Formula & Symmetry & Case & experiment & Theory & Remark & Result \\
\hline
KSrTi2O6 & P4/mmm & - & - & SevenNet-0 (machine-learned potential) & - & Hill shear modulus 77.18 GPa; Young's modulus (Voigt–Reuss–Hill average) 199.6 GPa; second-order elastic constant C$_{11}$ 261.3 GPa; second-order elastic constant C$_{12}$ 117.2 GPa; second-order elastic constant C$_{13}$ 101.1 GPa; second-order elastic constant C$_{33}$ 283.0 GPa \\
Cs$_2$KInCl$_6$ & No. 148 & - & - & DFT (PBEsol) & doubtful & orientationally averaged effective hole mass (harmonic average) 2.969 m_0 \\
RbCu$_2$AgTeSe & No. 8 & - & - & HSE06 hybrid DFT & - & volumetric mass density 4.456 g/cm³; mean nearest-neighbour distance 2.584 Å; unit-cell edge length a 10.09 Å; cell length b 5.517 Å; unit-cell edge length c 7.059 Å; interaxial angle β in the conventional cell 91.97 ° \\
Ta$_5$VC$_6$ & No. 164 & - & - & PET-OMat-S (machine-learned potential) & without LO-TO splitting & highest phonon wavenumber at q = 0 (without LO–TO splitting) 661 cm^-1 \\
MgScCu4 & F-43m & +2% uniaxial strain along [111], other dimensions held & - & HSE06 hybrid DFT & - & density of states within about 0.2 eV of the Fermi energy 0.423 states/eV per atom; strain energy 3.099 meV per atom; uniaxial stress (+ tensile, − compressive) 3.316 GPa \\
Ba$_3$CaFe$_2$O$_9$ & No. 164 & - & - & PBEsol+DMFT & - & highest long-lived on-site d-electron moment in the paramagnetic (PM) phase 2.882 μB; maximum equal-time d-shell moment 3.147 μB \\
fluorite-type platinum dialuminide & - & - & - & OFR2 & - & density of states within about 0.2 eV of the Fermi energy 0.396 states/eV per atom; average Fermi velocity 9.855 10⁵ m/s \\
B2 PdCu & No. 221 & - & formation enthalpy -25.3 kJ/mol & HSE06 hybrid DFT & doubtful: it includes the strain energy of another functional's geometry & enthalpy of formation -0.22 eV atom⁻¹ \\
Rb$_2$KTlI$_4$ & No. 10 & - & - & r2SCAN meta-GGA & - & softest optical mode frequency at q = 0 (negative if unstable) 23.41 cm^-1; orientationally averaged electronic relative permittivity ε$_r$,∞ 3.127; mean long-wavelength refractive index 1.768 \\
Lu$_2$C$_3$N$_6$ & No. 167 & uniaxial [1$\bar{1}$00] strain of -0.8% & unstrained Lu2C3N6 (R-3c): highest zone-centre phonon 2080 cm⁻¹ (infrared) & r2SCAN meta-GGA & without LO-TO splitting & highest phonon wavenumber at q = 0 (without LO–TO splitting) 2277 cm^-1 \\
Ca2TaN3 & C2/c & - & - & PET-OMat-S+D3(BJ) (machine-learned potential) & without LO-TO splitting & highest phonon wavenumber at q = 0 (without LO–TO splitting) 756 cm^-1 \\
Al5N3P2 & R3m & - & - & DFT (PBEsol) & - & softest optical mode frequency at q = 0 (negative if unstable) 58.28 cm^-1 \\